yttrium nickel sulfide YNiS3 [Pnma, #62], -2% (001) biaxial strain / PBEsol / maximum first-shell bond length around nickel: 2.334 Å / strain perpendicular to the (001) plane: 5.513 %
Mg3HgTeSe3 [Ima2] / HSE06 / E_f: -1.05 eV/atom
SnNi4S4 [I-42m] / r2SCAN / E_f: -0.14 eV/atom
Cr4Fe [I4/m] / MACE-MPA-0 (machine-learned potential) / modulus of rigidity (Hill average): 110.2 GPa / Young's modulus (Voigt–Reuss–Hill average): 276.7 GPa / C11: 346.0 GPa / C12: 117.3 GPa / C13: 111.2 GPa / C33: 323.4 GPa
Mo2TiSiC4 [P3m1] / r2SCAN / average volume per atom: 12.2 Å³/atom
ScBi2S4Cl [C2/m, #12] / PBEsol / reciprocal of the direction-averaged inverse hole effective mass: 0.624 m₀ / modulus of rigidity (Hill average): 31.94 GPa / Young's modulus (Voigt–Reuss–Hill average): 79.84 GPa / Poisson's ratio (Hill): 0.250 / polycrystalline longitudinal elastic wave velocity vl: 4.044 km s⁻¹
Y-Ag-Al compound YAg2Al2 [I4/mmm, #139] / r2SCAN+SOC / E_f: -0.32 eV/atom
Bi2SO5 [P1, #1], under an applied pressure of 7.5 GPa / rMS-RPBEl / electron effective mass: 0.56 m₀
Fe-Co-Pt compound FeCo2Pt3 [Cm, #8] / MACE-MPA-0 (machine-learned potential) (remark: doubtful) / average volume per atom: 13.8 Å³/atom
CuLa3GeS7 [P63, #173], lattice parameters set to La3CuPbS7 values / PBEsol / calculated VBM–CBM gap: 1.68 eV [expt.: unstrained CuLa3GeS7 (P63): band gap = 2.57 eV]
W-Au-Ni compound WAu3Ni [C2/c, #15] / N12 / mean density of states in a window of roughly ±0.2 eV centred on EF: 0.715 states/eV per atom
Co7Ni [P-6m2] / PBEsol / E_f: -0.01 eV/atom